According to r2SCAN+U fit to orders, Monte Carlo, Ni<sub>2</sub>PtO<sub>4</sub> [Cmmm] (transition: Néel) has a T_N (fit to magnetic configurations) of 234 K.

At the r2SCAN+U fit to orders, Monte Carlo level, CsNiF3 [R-3m] shows a T_N (fit to magnetic configurations) of 51 K. When CsNiF3 (hexagonal, P63/mmc) is measured, the Néel temperature is 2.61 K.

At the r2SCAN fit to orders, Monte Carlo level, Sr<sub>3</sub>Cu<sub>2</sub>Cr<sub>2</sub>O<sub>5</sub>S<sub>2</sub> [I4/mmm] (transition: Néel) shows a T_N (fit to magnetic configurations) of 86 K.

According to r2SCAN+U fit to orders, Monte Carlo, ε-FeO(OH) [Pmn21] (transition: Néel) has a T_N (fit to magnetic configurations) of 465 K. As measured, FeO(OH) (goethite, Pnma) has a Néel temperature of 400 K.

According to r2SCAN+U fit to orders, Monte Carlo, Cs2NiPdF6 [P4/mmm] (transition: Néel) has a T_N (fit to magnetic configurations) of 483 K.

At the r2SCAN+U fit to orders, Monte Carlo level, KFeO2 [Pna21] (transition: Néel) shows a T_N (fit to magnetic configurations) of 786 K. Experiment gives KFeO2 (Pbca) a Néel temperature of 983 K.

At the r2SCAN+U fit to orders, Monte Carlo level, MnTcO<sub>3</sub> [R3c] shows a T_N (fit to magnetic configurations) of 444 K.

According to r2SCAN+U+rVV10 fit to orders, Monte Carlo, vanadium(II) chloride [Pnn2] (transition: Néel) has a T_N (fit to magnetic configurations) of 185 K. As measured, VCl2 (P-3m1) has a Néel temperature of 36 K.

At the r2SCAN+U fit to orders, Monte Carlo level, K<sub>3</sub>Ni<sub>2</sub>F<sub>7</sub> [I4/mmm] shows a T_N (fit to magnetic configurations) of 119 K.

According to r2SCAN+U fit to orders, Monte Carlo, RbFeF<sub>3</sub> [Cmmm] has a T_N (fit to magnetic configurations) of 100 K. When RbFeF3 (cubic perovskite, Pm-3m) is measured, the Néel temperature is 102 K (approximate, Mössbauer spectroscopy).

At the r2SCAN fit to orders, Monte Carlo level, Ba2Mn3As4 [Amm2] (transition: Néel) shows a T_N (fit to magnetic configurations) of 408 K.

At the r2SCAN fit to orders, Monte Carlo level, sodium ferrite [Pna2<sub>1</sub>] (transition: Néel) shows a T_N (fit to magnetic configurations) of 1028 K. In the lab, it shows a Néel temperature of 723 K (β, orthorhombic).

According to r2SCAN+U fit to orders, Monte Carlo, CoCrF6 [P21/c] (transition: Néel) has a T_N (fit to magnetic configurations) of 229 K.

According to r2SCAN+U fit to orders, Monte Carlo, cubic perovskite strontium manganite has a T_N (fit to magnetic configurations) of 158 K. As measured, it has a Néel temperature of 260 K (perovskite).

According to r2SCAN+U fit to orders, Monte Carlo, K2NiF4-type rubidium tetrafluoromanganate(II) has a T_N (fit to magnetic configurations) of 33 K. Experimentally, Rb2MnF4 (I4/mmm) has a Néel temperature of 38 K.

According to r2SCAN+U+rVV10 fit to orders, Monte Carlo, Mn<sub>3</sub>Fe<sub>2</sub>O<sub>6</sub> [C2/m] (transition: Néel) has a T_N (fit to magnetic configurations) of 381 K.

At the r2SCAN+U fit to orders, Monte Carlo level, CsCoF<sub>4</sub> [P4/mbm] shows a T_N (fit to magnetic configurations) of 218 K.

At the r2SCAN+U fit to orders, Monte Carlo level, rhombohedral iron(III) fluoride [R-3c] (transition: Néel) shows a T_N (fit to magnetic configurations) of 378 K. Experiment gives it a Néel temperature of 365 K (weak ferromagnet).

At the r2SCAN+U fit to orders, Monte Carlo level, BaCo<sub>2</sub>(PO<sub>4</sub>)<sub>2</sub> [P-3] shows a T_N (fit to magnetic configurations) of 2 K. In experiments on BaCo2(PO4)2 (trigonal BaMg2(AsO4)2 type, R-3), the Néel temperature is 7 K (polycrystal, collinear antiferromagnetic structure, k = [1/2,0,kz], coexisting with helical one).

At the r2SCAN fit to orders, Monte Carlo level, LiLaTc<sub>2</sub>O<sub>6</sub> [R32] (transition: Néel) shows a T_N (fit to magnetic configurations) of 716 K.

According to r2SCAN+U fit to orders, Monte Carlo, FeHfF6 [Immm] has a T_N (fit to magnetic configurations) of 2 K.

At the r2SCAN+U fit to orders, Monte Carlo level, KCoO<sub>2</sub> [P3<sub>1</sub>21] shows a T_N (fit to magnetic configurations) of 604 K.

According to r2SCAN+U fit to orders, Monte Carlo, RbCo<sub>2</sub>F<sub>7</sub> [P2/c] (transition: Néel) has a T_N (fit to magnetic configurations) of 265 K.

At the r2SCAN+U fit to orders, Monte Carlo level, KMn2O4 [P21/m] (transition: Néel) shows a T_N (fit to magnetic configurations) of 59 K.

At the r2SCAN fit to orders, Monte Carlo level, CoS [F-43m] (transition: Néel) shows a T_N (fit to magnetic configurations) of 285 K. When CoS (P63/mmc) is measured, the Néel temperature is 358 K.

According to r2SCAN+U fit to orders, Monte Carlo, Li<sub>2</sub>CoCl<sub>4</sub> [Cmmm] has a T_N (fit to magnetic configurations) of 10 K. Experiment gives it a Néel temperature of 6.8 K (by magnetic susceptibility, on a powder).

At the r2SCAN+U fit to orders, Monte Carlo level, RbMn2Cl5 [P6/mmm] shows a T_N (fit to magnetic configurations) of 103 K.

According to r2SCAN+U fit to orders, Monte Carlo, cubic perovskite potassium manganese fluoride [Pm-3m] (transition: Néel) has a T_N (fit to magnetic configurations) of 88 K. In experiments on it, the Néel temperature is 88 K (approximate value).

According to r2SCAN+U fit to orders, Monte Carlo, calcite-type iron borate (transition: Néel) has a T_N (fit to magnetic configurations) of 304 K. In the lab, it shows a Néel temperature of 348.35 K (single crystal).

At the r2SCAN+U fit to orders, Monte Carlo level, Ga3MoO6 [R-3] (transition: Néel) shows a T_N (fit to magnetic configurations) of 672 K.

At the r2SCAN+U fit to orders, Monte Carlo level, Fe2OF4 [P2/m] shows a T_N (fit to magnetic configurations) of 450 K.

According to r2SCAN+U fit to orders, Monte Carlo, Cs<sub>2</sub>NiFeO<sub>4</sub> [C2] (transition: Néel) has a T_N (fit to magnetic configurations) of 837 K.